{"formula": "bcc nickel", "xc": "WC", "average volume per atom [Å3/atom]": 10.5, "experiment": "Ni (Fm-3m): volume = 10.94 Å³/atom (diffraction)"}
{"formula": "KSrVO3", "sg": "Cmce", "xc": "PBE+U", "magnetic moment per atom [μ_B/atom]": 0.00}
{"formula": "Ba2TiSnO6", "sg": "#99", "case": "in the Pb2TiSnO6 lattice", "xc": "rVV10", "elastic stiffness constant C11 [GPa]": 228.1, "elastic stiffness constant C12 [GPa]": 159.0, "elastic stiffness constant C13 [GPa]": 91.40, "elastic stiffness constant C33 [GPa]": 35.26, "elastic stiffness constant C44 [GPa]": 66.17}
{"formula": "ordered InP0.4As0.6", "sg": "#44", "xc": "PET-OMat-S (machine-learned potential)", "formation energy from the elements [eV per atom]": -0.23}